According to PBE0, monoclinic NbInCa$_{2}$O$_{6}$ (space group #14) has a volume of 12.4 Å³/atom. In experiments on it, the volume is 12.52 Å³/atom (diffraction).
At the r2SCAN meta-GGA level, grossular (Al$_{2}$Ca$_{3}$Si$_{3}$O$_{12}$) shows a volume of 10.4 Å³/atom. When it is measured, the volume is 10.41 Å³/atom (348 K, diffraction).
According to HSEsol, rock-salt AgBr (space group #225) has a volume of 23.3 Å³/atom. In the lab, it shows a volume of 24.07 Å³/atom (diffraction).
According to DFT (PBEsol), FeSi-type GaPd has a lattice constant a of 4.881 Å. In the lab, GaPd (P213) shows a = 4.88 Å (FeSi type (B20)).
At the rev-vdW-DF2 level, MnP-type NiSi shows a lattice constant a of 5.168 Å, a lattice constant b of 3.356 Å and a lattice constant c of 5.592 Å. In experiments on NiSi (Pnma), a = 5.182, b = 3.334, c = 5.619 Å (powder X-ray diffraction, on the paper's own axes).
At the RPBE level, tetragonal FeBaSi$_{4}$O$_{10}$ (space group #130) shows a volume of 15.3 Å³/atom. Measurements on FeBaSi4O10 (P4/ncc) find a volume of 14.19 Å³/atom (diffraction).
According to B3LYP, bixbyite-type Tl$_{2}$O$_{3}$ has a calculated least direct gap of 0.42 eV. In experiments on Tl2O3 (Ia-3), the band gap is 1.4 eV.
According to DFT (PBE), monoclinic Ga$_{2}$BaGe$_{2}$O$_{8}$ (space group #14) (remark: of the electrons alone, at long wavelengths) has a refractive index of 1.75 and a birefringence of 0.0274.
At the HSE06+D3 level, BaH2 (space group Pnma) shows a lattice constant a of 6.635 Å, a lattice constant b of 4.088 Å and a lattice constant c of 7.705 Å. In experiments on it, a = 6.81, b = 4.168, c = 7.87 Å (powder X-ray diffraction, on the paper's own axes).
According to BLYP, rock-salt BaS (space group Fm-3m) (remark: of the electrons alone, at long wavelengths) has a refractive index of 2.13 and a birefringence of 0.000. In experiments on it, the refractive index is 2.155 (at 589 nm).
At the vdW-DF-cx level, hexagonal AlTi$_{2}$N (space group #194) shows an elastic constant C33 of 298 GPa, an elastic constant C44 of 133 GPa and an elastic constant C66 of 127 GPa.
According to B3LYP, α-ThC$_{2}$ has a volume of 16.2 Å³/atom. Measurements on ThC2 (C2/c) find a volume of 14.69 Å³/atom (diffraction).
At the HSE06 hybrid DFT level, monoclinic NaSbS$_{2}$ shows an energy of formation of -0.74 eV/atom.
According to BEEF-vdW, MgAgAs-type SnNiHf has an isotropic shear modulus of 75.1 GPa, an isotropic Young's modulus of 187 GPa, an isotropic Poisson's ratio of 0.246, an elastic constant C11 of 231 GPa, an elastic constant C12 of 68.9 GPa and an elastic constant C13 of 68.9 GPa. Measurements on it find a shear modulus of 65.9 GPa (half-Heusler, isotropic polycrystal, printed as c44, RUS), a Young's modulus of 161.1 GPa (half-Heusler, polycrystal, RUS) and a Poisson's ratio of 0.223 (half-Heusler, polycrystal, RUS).
At the rev-vdW-DF2 level, rock-salt CeS shows a lattice constant a of 5.672 Å. As measured, it has a = 5.78 Å (NaCl type).
According to rVV10, cubic Sn$_{3}$Ce (space group #221) has a bulk modulus of 55 GPa. As measured, it has a bulk modulus of 54.3 GPa (Cu3Au type).